Task: estimate the GGA-PBE result for FeCo2Ni (C2/m) (-1.5% uniaxial strain along [010]).
Answer: a-axis length 8.307 Å, b-axis lattice constant 2.458 Å, c lattice constant 4.410 Å, volumetric mass density 8.677 g cm⁻³, ⟨dNN⟩ 2.458 Å and shortest center-to-vertex distance in the Ni coordination polyhedron 2.458 Å

Task: estimate the GGA-PBE result for NbWCrSi6 (I4mm).
Answer: volumetric mass density 6.803 g cm⁻³, ⟨dNN⟩ 2.549 Å, a-axis length 3.201 Å, c lattice constant 23.68 Å and Cr-site bond length averaged over the 10 nearest neighbours 2.560 Å

Q: What does HSE06@PBE give for Al2GaP3 (P3m1) (at the lattice parameters of GaAl2As3)?
A: The theoretical electronic band gap is 2.01 eV.

Task: estimate the MACE-MPA-0 (machine-learned potential) result for BaPtSb (P-6m2).
Answer: average volume per atom 30.6 Å³/atom

Task: estimate the PET-OMat-S (machine-learned potential) result for ordered In0.5Ga0.5As0.5Sb0.5 (Cm) (biaxial ε∥ = +2%, (010) plane).
Answer: average volume per atom 30.7 Å³/atom

Q: What does GGA-PBEsol give for AlMoN2 (P4/mmm) (at the lattice parameters of MoVN2) (remark: doubtful)?
A: The DOS near EF (about ±0.2 eV) is 0.505 states/eV per atom.

Task: estimate the PET-OMAD-S (machine-learned potential) result for Ti3TaSi2Ge2 (Pmmm) (remark: without LO-TO splitting).
Answer: highest optical phonon frequency at Γ 377 1/cm

Q: What does MACE-MPA-0 (machine-learned potential) give for Cu3Co3FeW (P-4m2)?
A: The bulk modulus K is 181 GPa.

Task: estimate the GGA-PBEsol result for Bi2Cd3 (Pn-3m).
Answer: E_f 0.22 eV/atom

Q: What does GGA-PBE give for Ba3Ti2ZrO9 (Cmmm)?
A: The theoretical lowest direct band-gap energy E_dir is 2.158 eV.

Q: What does GW (G0W0@PBE) give for cubic diamond (C) (biaxially strained by -1.5% in the (001) plane, cell otherwise fixed)?
A: The theoretical electronic band gap is 5.41 eV.
Experimentally, unstrained C (diamond, Fd-3m) has a band gap of 5.48 eV (CVD).

Q: What does GGA-PBE give for blue gold (In2Au)?
A: The DOS near EF (about ±0.2 eV) is 0.351 states/eV per atom, the ⟨vF⟩ is 11.56 10⁵ m/s, the VRH shear modulus G is 16.68 GPa, the VRH Young's modulus is 45.40 GPa, the elastic tensor component C11 is 75.91 GPa and the elastic tensor component C12 is 43.87 GPa.

Task: estimate the r²SCAN result for AlN (remark: without LO-TO splitting).
Answer: highest optical phonon frequency at Γ 740 1/cm
When AlN (F-43m) is measured, the highest zone-centre phonon is 646 cm⁻¹ (film, infrared spectroscopic ellipsometry).

Task: estimate the GGA-PBEsol result for HfCd2GeO6 (R3) (at 4 GPa).
Answer: a-axis length 5.377 Å, c lattice constant 13.40 Å, volumetric mass density 8.489 g cm⁻³, ⟨dNN⟩ 1.969 Å and Cd-site bond length averaged over the 6 nearest neighbours 2.448 Å

Task: estimate the MACE-MPA-0 (machine-learned potential) result for AlCuPt2 (P4/mmm) (+3.6% strain along the [001] axis, no transverse cell relaxation).
Answer: energy difference ΔE with respect to the unstrained lattice 12.99 meV atom⁻¹ and σ (uniaxial, tension positive) 7.861 GPa

Q: What does GGA-PBE give for γ-CuCl (biaxial ε∥ = +0.75%, (110) plane)?
A: The lowest zone-center optical phonon frequency (negative if imaginary) is 125.0 1/cm.

Task: estimate the r²SCAN result for delafossite LaCuO2 (R-3m).
Answer: average volume per atom 18.1 Å³/atom
As measured, it has a volume of 18.10 Å³/atom (diffraction).

Task: estimate the PET-OMAD-S (machine-learned potential) result for Pt4GeSi3 (Pm) (+1% uniaxial strain along [100]).
Answer: average volume per atom 15.2 Å³/atom

Q: What does SCAN give for ordered Sc0.5In0.5N (P-4m2)?
A: The average electron effective mass is 0.27 m0.

Task: estimate the vdW-DF-cx result for ordered Hf0.5Zr0.5Se1.5Te1.5 (Pm).
Answer: average volume per atom 26.1 Å³/atom

Q: What does PET-OMat-S (machine-learned potential) give for TaZnLi2O4 (P-6m2) (remark: without LO-TO splitting)?
A: The highest optical phonon frequency at Γ is 777 1/cm.

Q: What does r²SCAN give for Pd4Al3Ge (R3)?
A: The average volume per atom is 14.6 Å³/atom.

Q: What does MACE-MPA-0 (machine-learned potential) give for MgMnTe2 (Cm)?
A: The average volume per atom is 33.9 Å³/atom.

Q: What does GGA-PBEsol give for WNb2ZrN4 (Cm)?
A: The DOS near EF (about ±0.2 eV) is 0.279 states/eV per atom.